compound & symmetry & case & functional & remark & result & experimental value \\
\hline
BiSbTe3 & P2/m & Ti on Bi's site, in the growth that favours it most & r2SCAN+rVV10 with HSE06 band edges & - & formation energy with Fermi level in mid gap 0.66 eV & - \\
ordered Sc$_{0.125}$Ga$_{0.875}$N & #8 & Ga vacancy ($\mathrm{V_{Ga}}$), Wyckoff 4b, (x, y, z) = (0.34, 0.25, 0.17) & r2SCAN with HSE06 band edges & further charges may be stable & transition level above valence band (+3/0) 1.22 eV; transition level below conduction band (+3/0) 2.17 eV; transition level above valence band (0/-1) 1.61 eV; transition level below conduction band (0/-1) 1.77 eV; transition level above valence band (-1/-2) 1.96 eV; transition level below conduction band (-1/-2) 1.43 eV & - \\
P$_{2}$Se & #11 & - & r2SCAN+rVV10 & - & energy above hull 38 meV/atom; cohesive energy 3.28 eV/atom; density 3.67 g/cm³ & - \\
zinc blende Ge$_{0.5}$Si$_{0.5}$ & #216 & Ge-site Y ($\mathrm{Y_{Ge}}$) & r2SCAN with HSE06 band edges & - & transition level above valence band (0/-1) 0.41 eV; transition level below conduction band (0/-1) 0.69 eV & - \\
Ba$_{2}$IrSr & #71 & - & r2SCAN+rVV10 & - & exfoliation energy 29.9 meV/Å²; exfoliation energy 203 meV/atom; layer states at Fermi level 0.32 per eV per atom; layer work function 2.22 eV; layer thickness between outermost nuclei 4.00 Å & - \\
Pb$_{2}$Pd & #140 & (101) facet, outermost layer Pb, subsurface Pd & DFT (r2SCAN) & - & surface energy 0.54 J/m² & - \\
SrSn$_{0.25}$Zr$_{0.75}$O$_{3}$ & #62 & disordered solid solution & DFT (r2SCAN) & - & energy of formation -3.32 eV per atom & - \\
Fe3Se4 & C2/m & - & DFT (r2SCAN) & - & calculated band gap 0.00 eV & band gap = 0 eV (metallic, no gap) \\
Ba$_{2}$HfO$_{4}$ & #139 & (100) facet, outermost layer Ba$_{2}$HfO$_{4}$, subsurface Ba$_{2}$HfO$_{4}$ & DFT (r2SCAN) & - & surface energy 1.02 J/m² & - \\
KF·2H$_{2}$O & #26 & (110) facet, outermost layer H, subsurface 2 O, from the bulk band edges & hybrid DFT (HSE06) & - & ionization potential 7.60 eV & - \\
Ga$_{3}$N$_{3}$OZn & #1 & Ga-site Mg ($\mathrm{Mg_{Ga}}$), site 1a: 0.15 0.32 0.76 & r2SCAN with HSE06 band edges & further charges may be stable & unpaired electrons (charge 0) 1; unpaired electrons (charge -1) 0.00 & - \\
F$_{3}$Y & - & Fe diffusing interstitially, orthorhombic, net charge 0, unpaired electrons: 2 & DFT (r2SCAN) & The lowest form's or the saddle's largest moves, in the smaller cell and then in HSE06, add up to over 0.8 Å, so HSE06's value is less sure; this method missed its lab check & migration barrier (along [0 1 0]) 0.39 eV & - \\
O$_{6}$Se$_{2}$Sn & #14 & Sn-site Sb ($\mathrm{Sb_{Sn}}$) & r2SCAN with HSE06 band edges & - & transition level above valence band (+1/-1) 3.25 eV; transition level below conduction band (+1/-1) 1.70 eV & - \\
H$_{6}$LaO$_{6}$P$_{3}$ & #2 & (010) facet, outermost layer HO, subsurface H & DFT (r2SCAN) & - & tensile surface stress averaged over directions 0.0 N/m & - \\
CF$_{2}$Sc$_{2}$ & #164 & Sc-site Zr ($\mathrm{Zr_{Sc}}$), in the growth regime where the defect forms most readily & r2SCAN+rVV10 with HSE06 band edges & - & formation energy with Fermi level at valence band top (charge +1) -0.81 eV; formation energy with Fermi level at valence band top (charge 0) 1.03 eV & - \\
BaY2Te4 & Pnma & interstitial Te & hybrid DFT (HSE06) & further charges may be stable & transition level above valence band (0/-2) 1.31 eV; transition level below conduction band (0/-2) 0.10 eV & - \\
wurtzite-derived GeMgN$_{2}$ & - & antisite Ge on the Mg sublattice ($\mathrm{Ge_{Mg}}$) & DD-RSH-CAM & further charges may be stable & transition level above valence band (+2/0) 3.76 eV; transition level below conduction band (+2/0) 1.09 eV & - \\
GeSbV$_{6}$ & #200 & (111) facet, outermost layer half a layer of Ge, subsurface 3 V & DFT (r2SCAN) & - & tensile surface stress averaged over directions 0.7 N/m & - \\
monoclinic Ga$_{2}$O$_{3}$ & - & complex of Ga-site Al and O-site S ($\mathrm{Al_{Ga}}$–$\mathrm{S_{O}}$) & hybrid DFT (HSE06) & the host may rearrange around Al_Ga–S_O(+4); S_O(+4) may not be converged; the host may rearrange around S_O(+4) & binding energy (positive if they attract) (Al_Ga(0) + S_O(+4) → Al_Ga–S_O(+4)) 0.02 eV & - \\
Mn$_{2}$Si$_{2}$Sm & #139 & (101) facet, outermost layer half a layer of Sm, subsurface Mn & DFT (r2SCAN) & - & work function 3.17 eV & - \\
O$_{14}$P$_{5}$Y & #15 & (11-1) facet, outermost layer O, subsurface half a layer of O, 2 O and PO, from the bulk band edges & DFT (r2SCAN) & - & ionization potential 9.54 eV & - \\
HfO$_{2}$ & #29 & complex of Hf-site Zr and Hf-site Zr ($\mathrm{Zr_{Hf}}$–$\mathrm{Zr_{Hf}}$) & DFT (r2SCAN) & - & transition level above valence band (0/-1) 4.66 eV & - \\
hexagonal CW & #187 & dilute Cr dopant & DFT (r2SCAN) & it replaces W & heat of solution at saturation 0.67 eV; change of volume -3.6 Å³ per solute atom & - \\
CuPdS$_{3}$Sb & #19 & Sb-site Te ($\mathrm{Te_{Sb}}$) & r2SCAN with HSE06 band edges & - & transition level above valence band (+1/0) 0.89 eV; transition level below conduction band (+1/0) 0.45 eV; transition level above valence band (0/-1) 0.98 eV; transition level below conduction band (0/-1) 0.37 eV & - \\
F$_{6}$Rb$_{2}$Th & #189 & Rb vacancy ($\mathrm{V_{Rb}}$) & r2SCAN with HSE06 band edges & further charges may be stable & transition level above valence band (0/-1) 2.41 eV; transition level below conduction band (0/-1) 6.31 eV & - \\
Bi2S6O21 & P-1 & Sn on Bi's site, site 2i at 0.33 0.41 0.72 & r2SCAN with HSE06 band edges & - & zero phonon line (electron capture at charge 0) 3.64 eV; relaxation energy (electron capture at charge 0) 1.49 eV; mean phonon energy (electron capture at charge 0) 71 meV; lower bound on the Huang Rhys factor (electron capture at charge 0) 21.0; classical barrier to nonradiative capture (electron capture at charge 0) 0.77 eV; emission peak if radiative (electron capture at charge 0) 2.15 eV & - \\
CuLaP$_{2}$Zn & #156 & (11-20) facet, outermost layer CuLaP2Zn, subsurface CuLaP2Zn, from the bulk band edges & DFT (r2SCAN) & - & ionization potential 3.65 eV & - \\
TeO2 & C2 & (100) surface, ending in O over Te, from the bulk band edges & hybrid DFT (HSE06) & - & electron affinity 2.74 eV & - \\
CsI$_{3}$Mn & #194 & (11-20) facet, outermost layer half a layer of CsMnI, subsurface 2 I, from the bulk band edges & r2SCAN+U+rVV10 & - & electron affinity 2.26 eV & - \\
C$_{18}$H$_{28}$Cl$_{4}$N$_{4}$O$_{10}$S$_{2}$Zn & #2 & (100) facet, outermost layer H, subsurface H (out of CH$_{2}$), half a layer of H, C, CH (out of CH$_{2}$) and H, from the bulk band edges & hybrid DFT (HSE06) & - & ionization potential 6.23 eV & - \\
B$_{4}$Cr$_{2}$MnMo$_{3}$ & #38 & (011) facet, outermost layer B, subsurface Mn & DFT (r2SCAN) & - & work function 4.75 eV & - \\
CsTe$_{3}$TmZn & #63 & Tm vacancy ($\mathrm{V_{Tm}}$) & hybrid DFT (HSE06) & further charges may be stable; 4f levels left out & transition level above valence band (+1/-1) 0.55 eV; transition level below conduction band (+1/-1) 1.53 eV; transition level above valence band (-1/-3) 1.06 eV; transition level below conduction band (-1/-3) 1.03 eV & - \\